Computed values

| formula | symmetry | case | method | remark | result | experiment |
|---|---|---|---|---|---|---|
| Cu2MnO4 | Pmmn | - | r²SCAN | - | magnetic moment per atom 0.00 μB/atom | - |
| Eu1 In1 Pt2 | Pnma | - | PBE | - | calculated Eg 0.00 eV | - |
| Al1 I4 Tl1 | I-4 | - | r2SCAN+rVV10 | - | average volume per atom 41.0 A^3/atom | - |
| F6 Li1 Mn1 V1 | P321 | - | r2SCAN+U | - | ρ_calc 3.71 g/cm3; formation energy ΔEcp relative to the most competing phases -13 meV atom⁻¹ | density 3.705 g/cm³ (trigonal, LiMnGaF6 type, X-ray density) |
| Be1 F4 Fe1 | I4_1/amd | - | r²SCAN | - | formation energy from the elements -2.89 eV/atom | - |
| Fe1 O6 Sc1 Zn3 | R3m | - | r2SCAN+U | - | formation energy from the elements -2.20 eV/atom | - |
| Li2 O2 Zn1 | Fdd2 | - | r2SCANh | - | calculated Eg 3.99 eV | - |
| NaAlSiO4 | R3 | no spin | r2SCAN+U | - | formation energy from the elements -2.99 eV/atom | NaAlSiO4 (carnegieite): formation enthalpy -2104.3 kJ/mol (298 K) |
| Ag1 Cl2 Cs1 | Cmcm | - | HSE06 | - | calculated Eg 3.83 eV | optical gap 4.17 eV (powder, UV-vis spectrum) |
| B1 Lu1 Ru3 Si1 | P6/mmm | - | r²SCAN | - | formation energy from the elements -0.58 eV/atom | - |
| Fe3 Li1 O4 | P1 | start: HSE06 | DFT (HSE06) | - | HSE06 generalized Kohn–Sham gap underlying the G₀W₀ calculation 1.11 eV | - |
| Li1 Nd1 Pb6 | P4/mmm | - | r²SCAN | 4f moments left out | magnetic moment per atom 0.00 μB/atom | - |
| CsBa2Cr2F11 | I4/mmm | - | r²SCAN | - | magnetic moment per atom 0.00 μB/atom | - |
| Al1 Te2 Tl1 | P2_1/c | - | r2SCAN+rVV10 | - | average volume per atom 32.4 A^3/atom | - |
| Cs1 Pb1 Pd1 | F-43m | - | r²SCAN | - | ρ_calc 6.35 g/cm3; cohesive energy Ec 2.70 eV/atom | - |
| CsMn2F6 | I-4m2 | - | r2SCAN+U | - | formation energy from the elements -2.88 eV/atom | - |
| In1 Na1 Sn2 | P2_12_12_1 | - | mBJ | - | calculated difference between the lowest direct gap and the fundamental band gap in mBJ 0.22 eV | - |
| elpasolite Cs2KScCl6 | Fm-3m | - | r2SCAN+rVV10 | - | calculated Eg 4.55 eV | - |
| Mn3Fe2IrPt4 | P4/mmm | - | PBE | - | average volume per atom 14.2 A^3/atom | - |
| C1 Mn1 Ni3 | Pm-3m | - | PBE | - | ρ_calc 7.39 g/cm3; formation energy ΔEcp relative to the most competing phases 160 meV atom⁻¹; cohesive energy Ec 5.13 eV/atom; N(EF) 1.12 per eV per atom | - |
| iron(II) chloride (FeCl2) | C2/m | transition: Néel | r2SCAN+U fit to orders | - | Weiss constant from a fit to ordered spin states 16 K | FeCl2 (R-3m): Curie-Weiss temperature 20.4 K (magnetic susceptibility) |
| Cu1 Si1 Ti1 | P4/nmm | - | PBE | - | formation energy from the elements -0.54 eV/atom | - |
| Pb1 Sb2 Te4 | R-3m | - | r²SCAN | - | r2SCAN electronic dielectric constant 26.64 | - |
| Co1 Ge1 Hf1 Te2 | P4/nmm | double counting: fixed, kelvin: 600 | PBEsol+DMFT at 600 K with a fixed double counting | - | magnetic-ion character at the poorer band edge in DMFT, set to 0 if gapless or if a wide band determines the gap 0.0 % | - |
| LiBeP | P4/nmm | - | diffusion Monte Carlo on cohesion (with LDA's fixed nodes, against r2SCAN) | - | change in cohesive energy on going from DFT to diffusion QMC -0.18 eV/atom | - |
| phosphorus(V) oxide (P2O5) | P2_1 | - | r2SCAN+rVV10 | - | rigidity modulus 18.2 GPa; Young's modulus 45.7 GPa | P2O5 (amorphous): shear modulus 12.1 GPa, Young's modulus 31.3 GPa (293 K) |
| cadmium telluride (CdTe) | Fddd | - | PBE | - | magnetic moment per atom 0.00 μB/atom | - |
| chromium monohydride (CrH) | P6_3/mmc | kelvin: 600 | PBEsol+DMFT at 600 K, paramagnetic | - | paramagnetic DMFT band gap 0.0 eV; mass renormalisation factor within DMFT 1.9; Sommerfeld constant per formula unit calculated within DMFT 5.5 mJ/(mol K²); long-time μ_loc (DMFT) 0.8 μB; equal-time local moment from DMFT 2.32 μB | - |
| Cl2 O7 V8 | P-3m1 | - | r2SCAN+rVV10 | - | formation energy from the elements -2.13 eV/atom | - |
| Al1 As2 Na1 Zn1 | P3m1 | - | r²SCAN | - | average volume per atom 21.3 A^3/atom | - |
| As2 O8 Rb1 Sb1 | P-3 | - | r2SCANh | - | formation energy from the elements -1.53 eV/atom | - |
| Na2CdO2 | C2 | - | HSE06 | - | calculated direct band gap 2.25 eV; ρ_calc 4.41 g/cm3 | - |